Computed values

B3PAsSb (space group Imm2), at 3 GPa; PBEsol; calculated band gap: 0.42 eV
ordered BiSeI₀.₂₅Cl₀.₇₅ (space group Cm, no. 8); rVV10; calculated band gap: 1.04 eV
LiN₃ (lithium nitride) (space group C2/m, no. 12); HSE06; calculated band gap: 5.04 eV
TaNb2Mo2Rh (space group I4mm); r2SCAN+SOC; calculated band gap: 0.00 eV
Sr₆Te₂S₃Se (space group C2, no. 5); r2SCAN+D4; calculated band gap: 2.34 eV
Sn₆SSe₃Te₂ (space group Pmm2, no. 25), with the lattice vectors of Pb₆SSe₃Te₂; HSE06; calculated band gap: 0.17 eV
MnFe₂Al₃ intermetallic (space group Cmmm, no. 65), with the lattice vectors of MnFe₂Ga₃; HSE06; calculated band gap: 0.00 eV
Ga₃Al₃N₅As (space group P3m1, no. 156); r2SCAN; calculated band gap: 0.00 eV
Mg2Cl3Br (space group Pmm2); TPSSh; calculated band gap: 5.23 eV
ordered Hf₀.₂₅Ti₀.₅Zr₀.₂₅N (space group P3m1, no. 156); HSE06; calculated band gap: 0.00 eV
PbSnTe₂ (lead tin telluride) (space group R3m, no. 160), -1.2% [11̄00] uniaxial strain; optB88-vdW; calculated band gap: 0.25 eV
MoV2S6 (space group R-3), +1.6% uniaxial strain along [11-20]; LDA; calculated band gap: 0.00 eV
Mo4WRu3 (space group P4/mmm); r2SCAN+rVV10; calculated band gap: 0.00 eV
ordered Mg₀.₂₅Hg₀.₇₅Se (space group P4̄3m, no. 215); evGW0@r2SCAN; calculated band gap: 0.54 eV
ZrGeO₄ (space group Pmn2₁, no. 31); HSE06; calculated band gap: 3.78 eV
ordered Mg₀.₅Cd₀.₂₅Hg₀.₂₅Se (space group Pm, no. 6), (100) biaxial strain, ε = +0.5%; PBEsol; calculated band gap: 0.85 eV
ordered In₀.₂₅Ga₀.₂₅Al₀.₅N (space group R3̄m, no. 166), -1% [0001] uniaxial strain; TASK; calculated band gap: 3.67 eV
SbSeCl (space group Cmc2₁, no. 36); DSH; calculated band gap: 1.60 eV
MgHg₂Zn₃O₆ (magnesium mercury zinc oxide) (space group P3m1, no. 156); r2SCANh; calculated band gap: 0.58 eV
LiBa2AgAs2 (space group P-6m2); LDA; calculated band gap: 0.37 eV
VGeO4 (space group I-4), -3% uniaxial strain along [001]; HISS; calculated band gap: 3.97 eV
In4Se3S (space group R3m), +1% biaxial strain in the (0001) plane; DD-r2SCANH; calculated band gap: 1.36 eV
CaZnOS (space group P6₃mc, no. 186), +1.5% [112̄0] uniaxial strain, lateral dimensions fixed; r2SCAN; calculated band gap: 3.30 eV; vs expt.: unstrained CaZnOS (P63mc): band gap = 3.7 eV (experimental value quoted from Sambrook et al. 2007)
Ba4Ge3O10 (space group I4/mmm), -1.5% uniaxial strain along [110]; LC-ωPBE; calculated band gap: 7.65 eV
Ga₂GeSe (space group I4̄2d, no. 122); PBEsol; calculated band gap: 0.33 eV
rhombohedral Bi (space group R-3m), -0.8% biaxial strain in the (11-20) plane; HSE12; calculated band gap: 0.00 eV; vs expt.: unstrained Bi (R-3m): smallest direct gap = 0.01 eV (semimetal, gap at L point, approximate)
CuInSe2 (space group P-4m2); HSE06; calculated band gap: 0.69 eV; vs expt.: CuInSe2 (chalcopyrite, I-42d): band gap = 1.0 eV (direct)
FeAl₂ intermetallic (space group Fddd, no. 70); HSE06; calculated band gap: 0.79 eV
TlGaO₂Cl₂ (space group C2/c, no. 15); rVV10; calculated band gap: 1.19 eV
Ti₃Si₄C₇ (space group R3m, no. 160), +2% biaxial strain in (101̄0), no Poisson relaxation; HSE06; calculated band gap: 1.33 eV
Mg₆TeS₅ (space group Cm, no. 8); r2SCAN+D4; calculated band gap: 3.27 eV
ordered Sc₀.₅Al₀.₅N (space group R3̄m, no. 166), (0001) biaxial strain, ε = +1%; HSE06; calculated band gap: 1.57 eV